Formula & Space group & System & expt. & Functional & Result \\
\hline
tetragonal Cu$_{3}$MnO$_{4}$ & P4$_{2}$/mmc, #131 & - & - & r2SCAN+U & cell volume per atom 11.3 A^3/atom \\
LiFeAs & P4/nmm & - & - & hybrid DFT (HSE06) & calculated electronic band gap 0.64 eV \\
Sr2Ru3RhSi4 & C222 & - & - & DFT (r2SCAN) & bulk modulus B 85 GPa \\
monoclinic Ba$_{2}$GeSe$_{4}$ & P2$_{1}$/m, #11 & - & - & DFT (PBE) & formation energy per atom -1.36 eV atom⁻¹ \\
triclinic Mg$_{8}$O$_{7}$F$_{2}$ & P-1, #2 & - & - & r2SCAN+rVV10 & cell volume per atom 9.9 A^3/atom \\
olivine-type Mn$_{2}$SiS$_{4}$ & - & - & Mn2SiS4 (phase not stated): density 3.11 g/cm³ (orthorhombic) & DFT (r2SCAN) & crystallographic density D$_{x}$ 3.21 g/cm3; E$_{compound}$ − E$_{competing}$ phases -5 meV/atom; cohesive energy 4.25 eV atom⁻¹ \\
CrTaO4 & Cmmm & - & - & DFT (PBE) & crystallographic density D$_{x}$ 7.43 g/cm3; E$_{compound}$ − E$_{competing}$ phases 35 meV/atom; cohesive energy 6.57 eV atom⁻¹ \\
monoclinic GaCrCl$_{3}$ & Cc, #9 & - & - & r2SCAN+U & formation energy per atom -1.07 eV atom⁻¹ \\
rhombohedral TlLuZr$_{3}$S$_{8}$ & R-3m, #166 & - & - & hybrid DFT (HSE06) & calculated electronic band gap 1.53 eV \\
tetragonal TlV$_{2}$Se$_{2}$F & P4/mmm, #123 & - & - & DFT (r2SCAN) & cell volume per atom 21.1 A^3/atom \\
monoclinic Li$_{3}$V$_{3}$O$_{8}$ & C2, #5 & nonmagnetic calculation & - & DFT (r2SCAN) & cell volume per atom 9.8 A^3/atom \\
orthorhombic HfSnO$_{4}$ & P2$_{1}$2$_{1}$2, #18 & - & - & r2SCANh & calculated E$_{g}$^dir 4.80 eV; crystallographic density D$_{x}$ 8.35 g/cm3; E$_{compound}$ − E$_{competing}$ phases 39 meV/atom \\
CsYMgTe3 & Cmcm & - & - & DFT (PBE) & crystallographic density D$_{x}$ 4.46 g/cm3; E$_{compound}$ − E$_{competing}$ phases -20 meV/atom; cohesive energy 3.53 eV atom⁻¹ \\
trigonal TlC$_{8}$F & P3, #143 & - & - & r2SCAN+rVV10 & bulk modulus B 108 GPa \\
rhombohedral In$_{2}$SnBr$_{6}$ & R3, #146 & - & - & a fit to the RPA's screening (on r2SCAN's bands) & inverse screening length μ 1.16 Å⁻¹ \\
orthorhombic RaTiO$_{3}$ & Pma2, #28 & - & - & r2SCANh & net magnetic moment μ 0.00 μB per atom \\
hexagonal LuOs$_{3}$B$_{2}$ & P6/mmm, #191 & - & - & DFT (PBE) & crystallographic density D$_{x}$ 15.96 g/cm3; cohesive energy 7.30 eV atom⁻¹; DOS at E$_{F}$ 0.46 per eV per atom \\
tetragonal FeCoIr$_{2}$ & P4/mmm, #123 & - & - & r2SCAN+rVV10 & crystallographic density D$_{x}$ 16.05 g/cm3; E$_{compound}$ − E$_{competing}$ phases 63 meV/atom; cohesive energy 6.32 eV atom⁻¹; DOS at E$_{F}$ 0.64 per eV per atom \\
orthorhombic LiOsWO$_{6}$ & Pbcn, #60 & - & - & r2SCAN+rVV10 & net magnetic moment μ 0.33 μB per atom \\
tetragonal KCoO$_{2}$ & I-42d, #122 & - & KCoO2 (P4/nmm): volume 14.36 Å³/atom (diffraction) & DFT (r2SCAN) & cell volume per atom 14.6 A^3/atom \\
monoclinic Ba$_{2}$NiIrO$_{6}$ & C2/m, #12 & - & - & r2SCAN+U & cell volume per atom 13.6 A^3/atom \\
zinc-blende silver(I) chloride & - & - & AgCl (cubic, Fm-3m): formation enthalpy -127 kJ/mol (298 K) & r2SCAN+rVV10 & formation energy per atom -0.58 eV atom⁻¹ \\
cubic La$_{2}$MnGeO$_{6}$ & Fm-3m, #225 & - & - & r2SCAN+U & crystallographic density D$_{x}$ 6.86 g/cm3; E$_{compound}$ − E$_{competing}$ phases 74 meV/atom \\
trigonal BaGaSnH & P3m1, #156 & - & - & DFT (r2SCAN) & formation energy per atom -0.62 eV atom⁻¹ \\
tetragonal CsIrO$_{4}$ & I4$_{1}$/amd, #141 & - & - & DFT (r2SCAN) & crystallographic density D$_{x}$ 5.20 g/cm3; E$_{compound}$ − E$_{competing}$ phases 128 meV/atom; cohesive energy 4.08 eV atom⁻¹ \\
orthorhombic SrV$_{2}$F$_{6}$ & Fddd, #70 & ion: Sr, by: vacancy, directions: 1 & - & a learned potential (on structures that it relaxed and DFT didn't) & activation energy for Sr vacancy hopping (machine-learned force field) 1.15 eV \\
NaWF6 & C2/m & element: K & - & r2SCAN+U & mean binding energy of potassium atoms occupying interstitial voids 3.06 eV atom⁻¹; average open-circuit voltage (OCV) for K insertion 3.06 V; volume increase of the K-filled structure relative to the unfilled host 11.0 %; energy above competing phases after full K insertion 11 meV/atom; magnitude of the volume change per added K atom 14.7 Å^3 \\
tetragonal Tl$_{2}$Cu$_{2}$ZrTe$_{4}$ & P4$_{2}$/mcm, #132 & - & - & hybrid DFT (HSE06) & calculated electronic band gap 0.91 eV \\
monoclinic KMn$_{2}$O(BO$_{3}$) & C2, #5 & - & - & r2SCAN+U & formation energy per atom -2.15 eV atom⁻¹ \\
hexagonal CsNiMoCl$_{6}$ & P-6m2, #187 & - & - & r2SCAN+U+rVV10 & largest atomic magnetic moment 2.08 Bohr magnetons; volume magnetization μ$_{0M}$ 0.00 T; energetic preference for ferromagnetism over the lowest-lying alternative ordering -45 meV per magnetic atom \\
orthorhombic AIS & - & - & AgInS2 (chalcopyrite, I-42d): density 4.97 g/cm³ & r2SCAN+rVV10 & crystallographic density D$_{x}$ 4.91 g/cm3; E$_{compound}$ − E$_{competing}$ phases -9 meV/atom; cohesive energy 3.54 eV atom⁻¹ \\
PrZn & Cmcm & - & - & DFT (PBE) & crystallographic density D$_{x}$ 6.60 g/cm3; E$_{compound}$ − E$_{competing}$ phases 38 meV/atom; DOS at E$_{F}$ 0.89 per eV per atom \\